formula  symmetry  system  functional  remark  result  experimental value
TiAu  Pmma, No. 51  at 9 GPa  SCAN  -  N(E) within ~0.4 eV of E_F 0.652 states/eV per atom; spin polarization near the Fermi level 28.97 %; largest local spin magnetic moment μ_spin 0.752 Bohr magnetons  TiAu (Pmma): ordered moment 0.15 μB (for Ti, at 2 K, by neutron diffraction, on a polycrystal)
ZrVSe4  Pc  +1.6% biaxial strain in the (001) plane, other dimensions held  PW91  -  N(E) within ~0.4 eV of E_F 0.365 states/eV per atom; spin polarization near the Fermi level 72.46 %; largest local spin magnetic moment μ_spin 1.281 Bohr magnetons  -
L21 MnNi2Si  -  -  DFT-LDA  doubtful: the average over energy may be far from the value at the Fermi level itself, and can even change the other way  N(E) within ~0.4 eV of E_F 0.673 states/eV per atom  -
Ta3AlC2  P6_3/mmc, No. 194  -  DFT-LDA  -  N(E) within ~0.4 eV of E_F 0.210 states/eV per atom  -
Ta4AlC3 MAX phase  -  -2.4% biaxial strain in the (0001) plane  r2SCAN+SOC  -  N(E) within ~0.4 eV of E_F 0.302 states/eV per atom  -
ordered ZnSe0.5Te0.5  Pmmm, No. 47  -  vdW-DF-cx  doubtful  N(E) within ~0.4 eV of E_F 0.340 states/eV per atom  -
tungsten triselenide (WSe3)  P6/mmm, No. 191  -  r2SCAN meta-GGA  -  N(E) within ~0.4 eV of E_F 0.661 states/eV per atom  -
Co3PtSi8  Cmmm  -  DFT (PBEsol)  -  N(E) within ~0.4 eV of E_F 0.280 states/eV per atom  -